Simulation summary

formula & space group & case & functional & remark & result & measured \\
\hline
ordered Hf0.75Zr0.25S1.25Te0.75 & P3m1 & +2.4% (0001) biaxial strain, out-of-plane dimension fixed & rev-vdW-DF2 & - & N(E) within ~0.4 eV of EF 0.280 states/eV per atom; strain energy Es 10.98 meV per atom; direction-averaged in-plane stress σip (positive for tension) 2.916 GPa & - \\
VRe3Te8 & R-3m & - & SCAN+rVV10 & - & N(E) within ~0.4 eV of EF 0.667 states/eV per atom & - \\
FeCo2Ni9 & P4/mmm & at p = 4 GPa & r2SCAN+rVV10 & - & N(E) within ~0.4 eV of EF 1.056 states/eV per atom; electron spin polarization in an energy window around EF -74.07 %; largest local spin magnetic moment μ_spin 3.121 μ_B & - \\
BaLuP2O8 & P-3m1 & biaxially strained by -2% in the (0001) plane & BEEF-vdW & - & N(E) within ~0.4 eV of EF 0.784 states/eV per atom; strain energy Es 6.162 meV per atom; direction-averaged in-plane stress σip (positive for tension) -2.877 GPa & - \\
CoNi5S8 & F-43m & +2.4% uniaxial strain along [110] & optPBE-vdW & - & N(E) within ~0.4 eV of EF 0.601 states/eV per atom & - \\
Mo3RuIrPt & Amm2 & at 12 GPa & r2SCAN & - & N(E) within ~0.4 eV of EF 0.723 states/eV per atom & - \\
YFeCd5 & P4/mmm & biaxially strained by -1.6% in the (110) plane & HSE06 & not the ground state & N(E) within ~0.4 eV of EF 0.439 states/eV per atom; largest local spin magnetic moment μ_spin 3.137 μ_B & - \\
C12H16Cl2AuN4O2 & P-1 & at p = 8 GPa & optB88-vdW & doubtful: the average over energy may be far from the value at the Fermi level itself, and can even change the other way & N(E) within ~0.4 eV of EF 0.072 states/eV per atom & - \\
GaAl2N2As & P3m1 & +1.5% biaxial strain in the (10-10) plane & r2SCAN & - & N(E) within ~0.4 eV of EF 0.117 states/eV per atom; strain energy Es 4.371 meV per atom; direction-averaged in-plane stress σip (positive for tension) 3.676 GPa & - \\
MnGe & P6/mmm & spins alternating (0001) planes & MVS & - & N(E) within ~0.4 eV of EF 0.563 states/eV per atom; largest local spin magnetic moment μ_spin 2.698 μ_B & MnGe (B20 cubic, P213): ordered moment = 1.83 μB (for Mn, 10 K, neutron powder diffraction) \\
WTiMo2Te8 & Imm2 & -2.4% [010] uniaxial strain & optPBE-vdW & - & N(E) within ~0.4 eV of EF 0.412 states/eV per atom & - \\
Mn3Se4 & Fd-3m & - & BEEF-vdW & - & N(E) within ~0.4 eV of EF 0.487 states/eV per atom; electron spin polarization in an energy window around EF 73.18 %; largest local spin magnetic moment μ_spin 4.024 μ_B & - \\
Ir2Ga5 & C2/c & - & r2SCAN & - & N(E) within ~0.4 eV of EF 0.168 states/eV per atom; Voigt–Reuss–Hill shear modulus 69.88 GPa; E_Hill 176.3 GPa; ν (Hill average) 0.262; polycrystalline longitudinal sound velocity 4.490 km/s; aggregate shear-wave velocity VS 2.551 km/s & - \\
Ti2Si2O7 & C2/m & - & r2SCAN+SOC & - & N(E) within ~0.4 eV of EF 0.282 states/eV per atom; largest local spin magnetic moment μ_spin 0.877 μ_B; maximum on-site orbital magnetic moment (absolute value) 0.009 μ_B & - \\
CdSn3Zn2O6 & Cmm2 & - & r2SCAN+rVV10 & - & N(E) within ~0.4 eV of EF 0.121 states/eV per atom & - \\
RhAg7 & Fm-3m & - & HISS & - & N(E) within ~0.4 eV of EF 0.276 states/eV per atom & - \\
ordered In0.5Ga0.5Se & Fd-3m & - & rSCAN & - & N(E) within ~0.4 eV of EF 0.284 states/eV per atom & - \\
TaVSi6C8 & Pm & - & LAK & - & N(E) within ~0.4 eV of EF 0.171 states/eV per atom; electron spin polarization in an energy window around EF 10.18 %; largest local spin magnetic moment μ_spin 0.917 μ_B & - \\
HfTaTeSSe2 & Pm & +2.4% biaxial strain in the (001) plane & r2SCAN+rVV10+SOC & - & N(E) within ~0.4 eV of EF 0.475 states/eV per atom & - \\
Al6PSb5 & Pmmm & at 4.5 GPa & LDA & - & N(E) within ~0.4 eV of EF 0.464 states/eV per atom & - \\
Nb2AlW12 & I4/m & - & r2SCAN+SOC & - & N(E) within ~0.4 eV of EF 0.511 states/eV per atom & - \\
Hf2TiMo9 & Immm & - & PBEsol & - & N(E) within ~0.4 eV of EF 0.667 states/eV per atom & - \\
MnCo2Pt8 & C2/m & cell parameters taken from MnCo2Ni8 & PBEsol & - & N(E) within ~0.4 eV of EF 1.082 states/eV per atom; electron spin polarization in an energy window around EF 7.62 %; largest local spin magnetic moment μ_spin 1.708 μ_B & - \\
CrHfCN & I-4m2 & - & GAM & - & N(E) within ~0.4 eV of EF 0.344 states/eV per atom; electron spin polarization in an energy window around EF 57.52 %; largest local spin magnetic moment μ_spin 2.973 μ_B & - \\